Ca3N2 (calcium nitride) (C2/m, #12) by GW (G0W0 from r2SCAN) → theoretical smallest valence-to-conduction band gap at the same k-point 2.205 eV [lab value: Ca3N2 (α, anti-bixbyite, Ia-3): band gap 1.55 eV]
Sr2Pt3InGe4 (P-4m2, #115), neutral platinum vacancy (5-fold site), 30-atom supercell by r2SCAN meta-GGA → average DOS within approximately ±0.4 eV of the Fermi level 0.394 states/eV per atom
Ba2LuBiO6 (Fm-3m), neutral Ba vacancy, 30-atom cell by HSE06 hybrid DFT → net spin magnetization integrated over the cell 2 Bohr magnetons
Pd3Sn2S2 (I213, #199), neutral antisite tin on the sulfur sublattice, 28-atom supercell by HSE06 hybrid DFT → average DOS within approximately ±0.4 eV of the Fermi level 0.272 states/eV per atom
Ga2SeTe2 (Cm) by r2SCAN meta-GGA → K0 27 GPa [lab value: Ga2SeTe2 (defect zincblende, semi-periodic 2D vacancy structures, F-43m): bulk modulus 40.5 GPa (powder, 300 K, high-pressure X-ray diffraction in diamond anvil cell)]
La4InGa2 (R-3m, #166), indium-site magnesium, on 1 of 4 sublattice sites by r2SCAN+SOC → average DOS within approximately ±0.4 eV of the Fermi level 0.880 states/eV per atom
Ba8Sb3AsH4 (I4mm) by HSE06 hybrid DFT → formation enthalpy -1.02 eV/atom
Y2AgSe (Cmcm, #63), (110) surface plane, 11.7-Å-thick slab by HSEsol → theoretical band gap Eg 0.00 eV